Calculated properties

Crystal & Space group & System & Method & Result & measured \\
\hline
tetragonal Cr2NbTa3 & P4/mmm & - & SevenNet-0 (machine-learned potential) & atomic volume 16 Å³ per atom & - \\
rhombohedral CuPdSr2 & R3m & - & r2SCAN+D3(BJ) & average DOS within approximately ±0.2 eV of the Fermi level 0.643 states/eV per atom; mean magnitude of the group velocity on the Fermi surface 4.924 10⁵ m/s & - \\
trigonal Bi2SrO6 & P-31m & - & r2SCAN+D4 & ε(0) 11 & - \\
tetragonal Al2GaScN4 & P-42m & - & SCAN+rVV10 & E_form -1.4 eV atom⁻¹ & - \\
trigonal H2P2ZrO6 & P-3m1 & - & rVV10 & E_form -2.2 eV atom⁻¹ & - \\
orthorhombic Al2GaN3 & Imm2 & +1.5% uniaxial strain along [001], other dimensions held & HSE06+BSE & refractive index at λ = 589 nm from the Bethe–Salpeter equation 2.330 & Al2GaN3 (alloy, P63mc): refractive index 2.176 (film, in the basal plane, prism coupling at 632.8 nm) \\
orthorhombic TiHfB4 & Immm & - & GGA-PBEsol & electrical resistivity at 300 K 6 micro-ohm cm & - \\
rhombohedral Ti3C2 & R3m & - & optB88-vdW & calculated bandgap 0.0 eV & - \\
half-Heusler NbCoSb & - & on the lattice of CoZnSb & GGA-PBEsol & net magnetic moment μ 0.0 μB/atom & - \\
Zn2Cd3SeS4 & Cm & - & r²SCAN & ε(0) 9 & - \\
NaLiSnF6 & P312 & - & GGA-PBEsol & Voigt–Reuss–Hill shear modulus 25.50 GPa; modulus of elasticity (Hill average) 65.17 GPa; c11 74.16 GPa; c12 29.60 GPa; c13 36.98 GPa & - \\
wurtzite MgSe & P63mc & +2.25% uniaxial strain along [1-100] & r²SCAN & atomic volume 26 Å³ per atom & - \\
tetragonal Al4AsS3 & I4/mmm & - & HSEsol & lowest ω_opt(Γ) (< 0 if imaginary) 87.62 cm^-1 & - \\
rutile MoO2 & - & - & GGA-PBEsol & average DOS within approximately ±0.2 eV of the Fermi level 0.539 states/eV per atom; spin polarization around the Fermi energy 36.53 % & - \\
rhombohedral Al4P2AsSb & R3m & +1.5% biaxial strain in the (0001) plane & r²SCAN & calculated bandgap 0.7 eV & - \\
CoCuSn2 & I-4m2 & - & DFT-LDA & net magnetic moment μ 0.1 μB/atom & - \\
tetragonal In2ZnLa3 & P4/mmm & - & GGA-PBEsol & E_form -0.4 eV atom⁻¹ & - \\
monoclinic Sn3Tl7 & C2/m & - & GGA-PBEsol & lowest ω_opt(Γ) (< 0 if imaginary) 22.18 cm^-1 & - \\
cubic OsSi2 & Fm-3m & on the lattice of FeSi2 & MACE-MPA-0 (machine-learned potential) & lowest ω_opt(Γ) (< 0 if imaginary) 365.7 cm^-1 & - \\
Ti2MoRu & Fm-3m & - & vdW-DF3-opt1 & atomic volume 15 Å³ per atom & - \\
trigonal CdSnS2 & P-3m1 & - & RPA@r2SCAN & E_form -0.6 eV atom⁻¹ & - \\
tetragonal AlAg2BS4 & I-4 & +1.5% biaxial strain in the (001) plane & GGA-PBEsol & atomic volume 18 Å³ per atom & - \\
cubic TlAuYLi & F-43m & - & MACE-MPA-0 (machine-learned potential) & atomic volume 21 Å³ per atom & - \\
trigonal Ga2Ag2LaSr & P-3m1 & - & HISS+SOC & atomic volume 25 Å³ per atom & - \\
cubic InNi2Ti & Fm-3m & - & PET-OMAD-S (machine-learned potential) & Voigt–Reuss–Hill shear modulus 43.27 GPa; modulus of elasticity (Hill average) 118.8 GPa; c11 185.2 GPa; c12 140.7 GPa; c44 67.35 GPa; ν_VRH 0.373 & - \\
tetragonal Ga6InP7 & I-4m2 & - & BEEF-vdW & hole effective mass (harmonic mean over directions) 0.210 m_e & - \\
trigonal VWC2 & P31m & on the lattice of WTiC2 & HSE & calculated bandgap 0.0 eV & - \\
trigonal SrBa2As2 & P-3m1 & +1.5% biaxial strain in the (0001) plane, other dimensions held & MGGAC & calculated Eg (direct) 1.317 eV & - \\
monoclinic AgNCO & P2_1/m & - & HSE06+D3 & atomic volume 16 Å³ per atom & volume 14.89 Å³/atom (diffraction) \\
trigonal ZrTiSSe3 & P3m1 & - & r2SCAN+rVV10 & E_form -1.5 eV atom⁻¹ & - \\
rhombohedral ZnBa3O4 & R-3c & - & G0W0+BSE & lowest direct exciton binding energy 0.572 eV; refractive index at λ = 589 nm from the Bethe–Salpeter equation 2.060 & - \\
tetragonal Al2PtRu & P4/mmm & - & MACE-MPA-0 (machine-learned potential) & atomic volume 14 Å³ per atom & - \\